First-principles data

| compound | space group | case | functional | remark | volume [Å³ per atom] | observed |
|---|---|---|---|---|---|---|
| orthorhombic TaTiMn4B2 | Amm2, #38 | +1.6% [100] uniaxial strain | CHGNet 0.3.0 (machine-learned potential) | doubtful: it relaxed to a cell whose proportions differ from the given one's by over 8% | 10.8 | - |
| rhombohedral Cu4In2Sn | R-3m, #166 | - | r2SCAN | - | 17.5 | - |
| NiTa2O6 | Cmmm | - | PET-OMat-S (machine-learned potential) | not the ground state | 11.7 | NiTa2O6 (P42/mnm): volume 11.33 Å³/atom (diffraction) |
| rhombohedral ordered Sn0.75Ge0.25Se | R3m, #160 | - | PBEsol | - | 25.8 | - |
| cubic BaSiCl6 | Fm-3m, #225 | - | r2SCAN | - | 36.3 | - |
| K2MoF6 | P-3m1 | - | MACE-MPA-0 (machine-learned potential) | - | 16.8 | - |
| cubic Pd3In | Pm-3m, #221 | +1.2% isotropic strain within the (110) plane | SCAN+rVV10 | - | 15.9 | - |
| RbSnBi | P63mc | - | r²SCAN+D3(BJ) | - | 40.3 | - |